First-principles data

We ran PBEsol on Hf2TiO in Cc and found that its Debye temperature derived from elastic moduli is 330.6 K. When tetragonal BaLuTe2Br in P4/mmm is calculated with PBEsol, the Debye temperature derived from elastic moduli is 186.0 K. When NaLiNb2Te4 in P-3m1 is calculated with PBEsol, the Debye temperature derived from elastic moduli is 262.0 K. When Zr2Ni3 in Cmce is calculated with r²SCAN, the Debye temperature derived from elastic moduli is 331.0 K. We ran PBEsol on tetragonal CuAlSiTe4 in I-4 and found that its Debye temperature derived from elastic moduli is 213.8 K. We ran HSE06 on rhombohedral Pt3Au2Ga2 in R-3m and found that its Debye temperature derived from elastic moduli is 180.6 K. We ran HSE06 on monoclinic La3Ru2Sn3 in C2/m and found that its Debye temperature derived from elastic moduli is 238.4 K. We ran PBEsol on orthorhombic ZnGaSnBi3 in Imm2 and found that its Debye temperature derived from elastic moduli is 157.5 K. We ran HSE06 on rhombohedral Sr2AsBr in R-3m (at the lattice parameters of Sr2AsCl) and found that its Debye temperature derived from elastic moduli is 232.5 K. When Zr3Bi2As in Cmcm is calculated with r²SCAN, the Debye temperature derived from elastic moduli is 307.1 K. We ran rev-vdW-DF2 on monoclinic Cu2N2C2SO in Pm and found that its Debye temperature derived from elastic moduli is 173.7 K. We ran PBEsol on rhombohedral GeSi5 in R32 and found that its Debye temperature derived from elastic moduli is 545.0 K. We ran r²SCAN on tetragonal SrAgAs in I4_1md and found that its Debye temperature derived from elastic moduli is 235.5 K. As measured, SrAgAs (P63/mmc) has a Debye temperature of 220 K (single crystal, calorimetric, low-temperature Cp/T fit with T^3 and T^5 terms). When tetragonal CaLaCd in I4mm is calculated with vdW-DF-cx, the Debye temperature derived from elastic moduli is 203.7 K. When Sc2InS in R-3m is calculated with LDA, the Debye temperature derived from elastic moduli is 384.8 K. We ran r²SCAN on tetragonal Sr5Bi2OSe in P4/mmm and found that its Debye temperature derived from elastic moduli is 233.3 K. When orthorhombic HgAs2 in Pna2_1 is calculated with PBEsol, the Debye temperature derived from elastic moduli is 186.4 K. We ran PET-OMat-S+D3(BJ) (machine-learned potential) on monoclinic RbAlS2 in C2/c and found that its Debye temperature derived from elastic moduli is 193.9 K. When CdHgSe2 in P4/mmm is calculated with PBEsol, the Debye temperature derived from elastic moduli is 208.1 K. When monoclinic VTaO4 in P2/c is calculated with r²SCAN, the Debye temperature derived from elastic moduli is 507.5 K. When SrMgAg2Au3 in C2 (on the lattice of CaMgAg2Au3) is calculated with PBEsol, the Debye temperature derived from elastic moduli is 211.8 K. When InAl2Ga2N3As2 in Cm is calculated with SevenNet-l3i5 (machine-learned potential), the Debye temperature derived from elastic moduli is 358.8 K. We ran PBEsol on monoclinic Cs3NaO8 in C2/m and found that its Debye temperature derived from elastic moduli is 161.9 K. We ran PBEsol on monoclinic Cs6H2ClF3 in Cm and found that its Debye temperature derived from elastic moduli is 150.4 K.